Computed values

When BeCdHgSe3 (space group P3m1) (+1% biaxial strain in the (0001) plane, other dimensions held) is calculated with MVS, the hole eff. mass (directional harmonic avg.) is 0.375 m_0.
When YSi2 (yttrium disilicide) (space group I41/amd) (on the lattice of USi2) is calculated with LAK, the DOS near EF (about ±0.2 eV) is 0.390 states/eV per atom.
When TiTaFeRh (space group F-43m) is calculated with PBEsol, the magnetization M is 0.31 μ_B/atom.
When Al2PAs (space group R3m) is calculated with GFN1-xTB (tight binding), the lowest optical phonon frequency at Γ (imaginary shown as negative) is 66.69 cm-1.
When SrB2S4 (space group Cccm) is calculated with PBEsol, the electron effective mass m* is 0.61 m_0.
We ran HSE12s on AgAlGeO4 (space group I-4) (I-4 order with 33% unlike pairs) (remark: doubtful: it includes the strain energy of another functional's geometry) and found that its E_rel (reference: I-4 ordering, 100% unlike pairs) is 59.44 meV/atom.
When C2H12F6N6Ti (space group C2/m) is calculated with HSE06+D3, the atomic volume is 9.6 A^3/atom.
When CdZn6Se7 (space group R3m) is calculated with optB88-vdW (remark: doubtful: it includes the strain energy of another functional's geometry), the enthalpy of formation is -0.69 eV per atom.
When Cu3VS4 (space group I-42m) is calculated with PET-OMAD-S (machine-learned potential), the atomic volume is 17.2 A^3/atom. In the lab, Cu3VS4 (P-43m) shows a volume of 19.59 Å³/atom (diffraction).
When Sc2TiN3 (space group Cmmm) is calculated with r2SCAN-L, the calculated band gap is 0.00 eV.
When ZrWTi2Si4 (space group Pmmm) is calculated with optB88-vdW, the DOS near EF (about ±0.2 eV) is 0.610 states/eV per atom.
We ran PBEsol on SrPt2SiGe (space group I4mm) and found that its DOS near EF (about ±0.2 eV) is 0.523 states/eV per atom.